formula & space group & observed & theory & result \\
\hline
monoclinic Zn$_3$(BO$_3$)$_2$ (zinc orthoborate) & C2/c, No. 15 & volume = 11.16 Å³/atom (diffraction) & DFT-r2SCAN & volume 10.7 Å^3/atom \\
cubic H$_2$LaRh$_6$Y & Fm-3m, No. 225 & - & DFT-r2SCAN & calculated energy band gap 0.00 eV \\